Simulation summary

| Compound | Symmetry | System | Method | Remark | Result | experiment |
|---|---|---|---|---|---|---|
| Fr2AgAuCl6 (francium silver gold chloride) | I4/mmm, no. 139 | - | DD-RSH-CAM | - | theoretical widest gap near the Fermi level 2.132 eV; theoretical gap between filled and empty levels 1.804 eV | - |
| β-V2O5 | - | - | HSE06+D3(BJ) | - | theoretical widest gap near the Fermi level 2.799 eV; theoretical gap between filled and empty levels 2.799 eV | V2O5 (Pmmn): band gap 2.2 eV |
| MgZn7SSe7 | Cm, no. 8 | neutral S self-interstitial (S_i), simulation box of 32 atoms | hybrid DFT (HSE06) | - | theoretical widest gap near the Fermi level 2.419 eV; theoretical gap between filled and empty levels 2.419 eV | - |
| HfTiS4 | P21/m | neutral S interstitial, 36-atom cell | r2SCAN+rVV10 | - | theoretical widest gap near the Fermi level 0.690 eV; theoretical gap between filled and empty levels 0.690 eV | - |
| CsLi2Sb (cesium lithium antimonide) | Pmmn, no. 59 | neutral vacant Li site (VLi), simulation box of 32 atoms | optPBE-vdW | - | theoretical widest gap near the Fermi level 0.875 eV; theoretical gap between filled and empty levels 0.000 eV | - |
| Ca8AuBi5 | I-4 | neutral C interstitial, 28-atom cell | hybrid DFT (HSE06) | - | theoretical widest gap near the Fermi level 0.462 eV; theoretical gap between filled and empty levels 0.462 eV | - |
| stannite Cu2HgGeS4 | I-42m | Na substituting for Ge, 1 in 4 | DFT (r2SCAN) | doubtful: the moment doesn't fit the electron count, so bands are partly filled on this k-mesh | theoretical widest gap near the Fermi level 0.352 eV; theoretical gap between filled and empty levels 0.000 eV | undoped Cu2HgGeS4 (high-temperature orthorhombic, Pmn21): band gap 1.6 eV |
| ScSbSe2Te | P1 | - | r2SCAN+D3(BJ)-ATM | - | theoretical widest gap near the Fermi level 0.928 eV; theoretical gap between filled and empty levels 0.928 eV | - |
| Li2LaYTe4 (lithium lanthanum yttrium telluride) | P2/m, no. 10 | Zn atom occupying a Li lattice site (ZnLi) (site 2 of 2), 1 out of 8 | hybrid DFT (HSE06) | - | theoretical widest gap near the Fermi level 1.345 eV; theoretical gap between filled and empty levels 0.000 eV | - |
| GeCu2O4 | Fddd, no. 70 | Pd atom occupying a Cu lattice site (PdCu), 1 out of 8 | HISS | - | theoretical widest gap near the Fermi level 4.016 eV; theoretical gap between filled and empty levels 4.016 eV; net spin moment of the cell 1 μB; largest spin moment on one atom 0.791 μB | - |
| MgCdZn4Te6 (magnesium cadmium zinc telluride) | P3m1, no. 156 | - | hybrid DFT (HSE06) | - | theoretical widest gap near the Fermi level 1.869 eV; theoretical gap between filled and empty levels 1.869 eV | - |
| Rb2Zn3O4 (rubidium zinc oxide) | C2/c, no. 15 | neutral vacant Zn site (VZn) (site 1 of 2), simulation box of 36 atoms | DD-PBE0 | - | theoretical widest gap near the Fermi level 2.753 eV; theoretical gap between filled and empty levels 1.229 eV; net spin moment of the cell 2 μB; largest spin moment on one atom 0.526 μB | - |
| WMoS2Se2 | Pmn21, no. 31 | vanadium atom occupying a W lattice site, 1 out of 4 | hybrid DFT (HSE06) | - | theoretical widest gap near the Fermi level 0.845 eV; theoretical gap between filled and empty levels 0.000 eV | WMoS2Se2 (alloy, P63/mmc): optical gap 1.74 eV (nanostructure, UV-Vis absorbance) |
| KNa4CuO2Se | P4/mmm | - | DFT (r2SCAN) | - | theoretical widest gap near the Fermi level 1.900 eV; theoretical gap between filled and empty levels 1.900 eV | - |
| Tl2ZrSe3 (thallium zirconium selenide) | P21/m, no. 11 | neutral vacant Zr site (VZr), simulation box of 24 atoms | hybrid DFT (HSE06) | - | theoretical widest gap near the Fermi level 0.578 eV; theoretical gap between filled and empty levels 0.578 eV | - |
| K3V5O14 (potassium vanadium oxide) | P31m, no. 157 | Ta atom occupying a vanadium lattice site (Ta_V) (4-fold site), 1 out of 10 | DFT (r2SCAN) | - | theoretical widest gap near the Fermi level 2.356 eV; theoretical gap between filled and empty levels 2.356 eV | - |
| Na2CdTiO4 (sodium cadmium titanium oxide) | I-4, no. 82 | P atom occupying an O lattice site (PO), 1 out of 16 | hybrid DFT (HSE06) | doubtful | theoretical widest gap near the Fermi level 1.632 eV | - |
| Ag3BrI2 | Cm, no. 8 | neutral interstitial O (O_i), simulation box of 30 atoms | hybrid DFT (HSE06) | - | theoretical widest gap near the Fermi level 2.439 eV; theoretical gap between filled and empty levels 2.439 eV | - |
| tetragonal LiYF4 | - | Hf atom occupying an Y lattice site (HfY), 1 out of 4 | r2SCAN0 | - | theoretical widest gap near the Fermi level 7.945 eV; theoretical gap between filled and empty levels 3.356 eV; net spin moment of the cell 1 μB; largest spin moment on one atom 0.525 μB | undoped LiYF4 (I41/a): optical gap 10.7 eV (single crystal, reflection spectra) |
| TiSiC2 | R3m, no. 160 | vanadium atom occupying a Ti lattice site (site 2 of 2), 1 out of 8 | DD-RSH-CAM | - | theoretical widest gap near the Fermi level 1.040 eV; theoretical gap between filled and empty levels 0.000 eV; net spin moment of the cell 1 μB; largest spin moment on one atom 0.146 μB | - |
| Zn8S5Te3 | P3m1 | - | hybrid DFT (HSE06) | - | theoretical widest gap near the Fermi level 1.131 eV; theoretical gap between filled and empty levels 1.131 eV | - |
| GaAl3Sb4 (gallium aluminum antimonide) | Amm2, no. 38 | Se atom occupying a Sb lattice site (SeSb) (next to 4 Al), 1 out of 16 | WC | - | theoretical widest gap near the Fermi level 0.608 eV; theoretical gap between filled and empty levels 0.000 eV | - |
| KCr5Se8 (potassium chromium selenide) | C2/m, no. 12 | - | M06-SX | - | theoretical widest gap near the Fermi level 0.877 eV; theoretical gap between filled and empty levels 0.877 eV; largest spin moment on one atom 3.360 μB | - |
| PbCd3Se4 | Pm | - | hybrid DFT (HSE06) | - | theoretical widest gap near the Fermi level 1.123 eV; theoretical gap between filled and empty levels 1.123 eV | - |